At the r2SCAN meta-GGA level, ε-TiO (-2.4% biaxial strain in the (10-10) plane) shows a lattice constant c of 2.800 angstrom, a crystal density of 5.333 g/cc, an average distance from each atom to its closest neighbor of 1.989 angstrom, a shortest Ti nearest-neighbour distance of 1.942 angstrom, a longest Ti–X distance (X = first-shell neighbor) of 2.082 angstrom and a strain perpendicular to the (10-10) plane of 1.753 %. Measurements on unstrained TiO (P-62m) find a = 4.994, c = 2.877 Å (single crystal, X-ray diffraction). Measurements on unstrained TiO (cubic, Fm-3m) find a density of 4.93 g/cm³.

At the r2SCAN meta-GGA level, CsRbAuF6 (space group Cm) (remark: doubtful: two programs disagree under PBEsol) shows a lattice constant c of 4.919 angstrom and a longest Rb–X distance (X = first-shell neighbor) of 3.144 angstrom.

At the r2SCAN meta-GGA level, θ-TaN (+0.75% biaxial strain in the (10-10) plane) shows a lattice constant c of 2.906 angstrom, a crystal density of 14.87 g/cc, an average distance from each atom to its closest neighbor of 2.228 angstrom, a shortest Ta nearest-neighbour distance of 2.228 angstrom, a longest Ta–X distance (X = first-shell neighbor) of 2.238 angstrom and a strain perpendicular to the (10-10) plane of -0.403 %. In the lab, unstrained TaN (P-6m2) shows a = 2.938, c = 2.883 Å (diffraction). In the lab, unstrained TaN (hexagonal) shows a density of 13.7 g/cm³ (298 K).

According to r2SCAN meta-GGA, MgO (space group P3m1, no. 156) (remark: doubtful: two programs disagree under PBEsol) has a lattice constant c of 13.03 angstrom.

At the r2SCAN meta-GGA level, NiAs-type PdTe (-1.2% biaxial strain in the (10-10) plane) shows a lattice constant c of 5.667 angstrom, a crystal density of 9.010 g/cc, an average distance from each atom to its closest neighbor of 2.792 angstrom, a shortest Te nearest-neighbour distance of 2.792 angstrom, a longest Te–X distance (X = first-shell neighbor) of 2.831 angstrom and a strain perpendicular to the (10-10) plane of 1.629 %. Measurements on unstrained PdTe (hexagonal NiAs-type, P63/mmc) find a = 4.153, c = 5.673 Å (300 K, powder XRD). Measurements on unstrained PdTe (kotulskite, nickeline type, P63/mmc) find a density of 9.18 g/cm³.

According to r2SCAN meta-GGA, BeO (space group P42/mnm) (+2.4% biaxial strain in the (100) plane) has a lattice constant c of 2.750 angstrom, a crystal density of 2.820 g/cc, an average distance from each atom to its closest neighbor of 1.639 angstrom, a shortest O nearest-neighbour distance of 1.639 angstrom, a longest O–X distance (X = first-shell neighbor) of 1.701 angstrom and a strain perpendicular to the (100) plane of -1.644 %. As measured, unstrained BeO (rutile, P42/mnm) has a density of 2.69 g/cm³ (high-temperature form, above about 2050 C). As measured, unstrained BeO (β, P42/mnm) has a = 4.75, c = 2.74 Å (high-temperature phase, prepared at 2100 C, X-ray diffraction).

At the r2SCAN meta-GGA level, Lu2C3N6 (space group R-3c, no. 167) (+1.6% uniaxial strain along [1-100]) shows a lattice constant c of 29.41 angstrom, a crystal density of 4.646 g/cc, an average distance from each atom to its closest neighbor of 1.413 angstrom, a shortest N nearest-neighbour distance of 1.221 angstrom, a longest N–X distance (X = first-shell neighbor) of 1.222 angstrom and an average lateral strain of -0.522 %. When unstrained Lu2C3N6 (R-3c) is measured, a = 6.267, c = 29.367 Å (293 K, diffraction).

According to DFT (PBEsol), CuGe4S2Se3 (space group R3m, no. 160) (remark: doubtful) has a lattice constant c of 49.73 angstrom.

At the r2SCAN meta-GGA level, In4GeS3 (space group I4/mmm) (+1% uniaxial strain along [100]) shows a lattice constant c of 11.18 angstrom, a crystal density of 5.867 g/cc, an average distance from each atom to its closest neighbor of 2.786 angstrom, a shortest Ge nearest-neighbour distance of 2.772 angstrom, a longest Ge–X distance (X = first-shell neighbor) of 2.838 angstrom and an average lateral strain of -0.282 %.

According to r2SCAN meta-GGA, V2GaC (space group P63/mmc) (+1.2% uniaxial strain along [11-20]) has a lattice constant c of 12.73 angstrom, a crystal density of 6.428 g/cc, an average distance from each atom to its closest neighbor of 2.178 angstrom, a shortest V nearest-neighbour distance of 2.007 angstrom, a longest V–X distance (X = first-shell neighbor) of 2.017 angstrom and an average lateral strain of -0.265 %. Experimentally, unstrained V2GaC (MAX phase, P63/mmc) has a = 2.93, c = 12.84 Å. Experimentally, unstrained V2GaC (P63/mmc) has a density of 6.39 g/cm³ (theoretical density from lattice parameters).

At the r2SCAN meta-GGA level, RhNaF6 (space group R-3, no. 148) shows a lattice constant c of 14.72 angstrom, a crystal density of 3.547 g/cc and an average distance from each atom to its closest neighbor of 1.919 angstrom. As measured, it has a = 5.24, c = 14.62 Å (powder XRD).

According to DFT (PBEsol), CoTlCl3 (space group P63/mmc, no. 194) (-2.4% biaxial strain in the (10-10) plane) has a lattice constant c of 5.555 angstrom, a crystal density of 5.590 g/cc, an average distance from each atom to its closest neighbor of 2.552 angstrom, a shortest Co nearest-neighbour distance of 2.356 angstrom, a longest Co–X distance (X = first-shell neighbor) of 2.385 angstrom and a strain perpendicular to the (10-10) plane of 1.902 %. Experiment gives unstrained CoTlCl3 (P63/mmc) a = 6.907, c = 5.981 Å (X-ray powder photographs).

According to r2SCAN meta-GGA, As2GaN3 (space group P3m1, no. 156) (remark: doubtful: two programs disagree under PBEsol) has a lattice constant c of 12.09 angstrom.

According to HSE06 hybrid DFT, ordered Sn0.5Ge0.5S2 (space group I-4, no. 82) (+4.5% biaxial strain in the (100) plane) has a lattice constant c of 9.815 angstrom, a crystal density of 3.054 g/cc, an average distance from each atom to its closest neighbor of 2.261 angstrom, a shortest S nearest-neighbour distance of 2.224 angstrom and a longest S–X distance (X = first-shell neighbor) of 2.430 angstrom.

According to DFT (PBEsol), Ga2YSi2 (space group C2/m, no. 12) (remark: doubtful) has a lattice constant c of 5.981 angstrom.

At the r2SCAN meta-GGA level, Al2Se2Te (space group I41md, no. 109) (-4.5% uniaxial strain along [100]) shows a lattice constant c of 10.91 angstrom, a crystal density of 4.009 g/cc, an average distance from each atom to its closest neighbor of 2.444 angstrom, a shortest Te nearest-neighbour distance of 2.546 angstrom, a longest Te–X distance (X = first-shell neighbor) of 2.571 angstrom and an average lateral strain of 0.866 %.